[PET-MAD-S 1.6 (machine-learned potential)] tetragonal ordered GaP0.75As0.25 (space group P-4m2, tetragonal): volume = 20.8 Å³/atom
[PBE] LiI (space group Fm-3m): shear modulus (Hill average) = 12.39 GPa, Young's modulus (Hill average) = 30.77 GPa, elastic constant C11 = 33.27 GPa, elastic constant C12 = 13.20 GPa, elastic constant C44 = 14.26 GPa, highest zone-centre vibration of the computed cell = 132.3 cm⁻¹; vs experiment: shear modulus 10.89 GPa (NaCl structure, polycrystal, 298 K, Voigt-Reuss-Hill average of single-crystal constants, from single-crystal elastic constants), Young's modulus 27.45 GPa (NaCl structure, polycrystal, 298 K, Voigt-Reuss-Hill average of single-crystal constants, from single-crystal elastic constants), C11 28.5 GPa (rock salt, single crystal), C12 14 GPa (single crystal, 298 K), C44 14.2 GPa (at room temperature)
[PBEsol] LaHg2 (space group P6/mmm): elastic constant C13 = 44.04 GPa, elastic constant C33 = 60.51 GPa, elastic constant C44 = 24.96 GPa, Poisson's ratio (Hill average) = 0.297, longitudinal speed of sound in a polycrystal = 2.935 km/s, transverse speed of sound in a polycrystal = 1.577 km/s
[r2SCAN] trigonal Hf2CP (space group P-3m1, trigonal): formation energy = -1.04 eV/atom
[PBEsol] CrB-type NbB (space group Cmcm, orthorhombic), uniaxial strain ε = -0.5% along [010]: lowest optical phonon at the zone centre (negative if imaginary) = 231.3 cm⁻¹, electron-phonon coupling constant λ = 0.228, electrons' mean free path at 300 K = 17.37 nm
[PBEsol] beta-AlLi: volume = 15.8 Å³/atom
[PBEsol] Cu3Al2GaO6 (space group C2/m): mean distance from Ga to its 6 nearest neighbours = 1.986 Å, mean distance from Al to its 6 nearest neighbours = 1.914 Å
[PBEsol] Zn2SSe (space group P-4m2), -1% biaxial strain in the (001) plane: transverse speed of sound in a polycrystal = 2.526 km/s, elastic Debye temperature = 307.6 K